Computed values

Q: What does r2SCAN give for tetragonal lanthanum zinc rhodium germanide LaZnRhGe₂ (#119)?
A: The formation energy from the elements is -0.73 eV atom⁻¹.

Task: estimate the HSE06 result for the (100) surface of BaZrN2 (P4/nmm) (4.1 Å film).
Answer: calculated E_g^dir 2.455 eV
Experiment gives bulk BaZrN2 (P4/nmm) a smallest direct gap of 1.99 eV (298 K, diffuse reflectance).

Q: What does r2SCAN give for the (001) surface of Pt2Cu3 (P42/m) (7.6 Å film)?
A: The calculated band gap E_g is 0.00 eV.

Task: estimate the LDA result for the (010) surface of monoclinic SnGeSeTe (#9) (slab thickness = 4.2 Å).
Answer: VBM depth below vacuum 4.86 eV

Task: estimate the HISS result for the (100) surface of tetragonal SrAg₃Ga intermetallic (#107) (slab thickness = 4.7 Å).
Answer: workfunction 3.39 eV

Q: What does WC give for a neutral S vacancy (V_S) in a sheet of GaSF (periodic cell with 48 atoms) (remark: doubtful)?
A: The VBM depth below vacuum is 6.47 eV.

Q: What does BLYP give for rhombohedral rubidium chromium fluoride RbCrF₆ (#148)?
A: The formation energy from the elements is -2.71 eV atom⁻¹.

Task: estimate the LDA result for the (110) surface of tetragonal CoPt₂Cu intermetallic (#123) (slab thickness = 7.6 Å).
Answer: DOS within ~0.2 eV of E_F 1.247 states/eV per atom, spin polarisation near the Fermi level -53.98 % and max. atomic spin moment m_s 1.994 Bohr magnetons

Task: estimate the r2SCAN+D3(BJ) result for neutral interstitial He (Heᵢ) in monoclinic vanadium aluminum chloride VAl₂Cl₈ (#15) (periodic cell with 44 atoms).
Answer: maximum host-atom displacement Δr_max 0.783 Å

Task: estimate the MS0 result for the (110) surface of tetragonal WNi₂Cu intermetallic (#123) (slab thickness = 3.8 Å).
Answer: calculated band gap E_g 0.00 eV

Q: What does PBEsol give for orthorhombic Rb₂VCl₃F (#71) (remark: not the ground state; without LO-TO splitting)?
A: The highest-frequency Γ mode without LO–TO splitting is 339 cm-1.

Task: estimate the HSE06 result for the (110) surface of Hf5In (P4/mmm) (8.8 Å film).
Answer: calculated band gap E_g 0.00 eV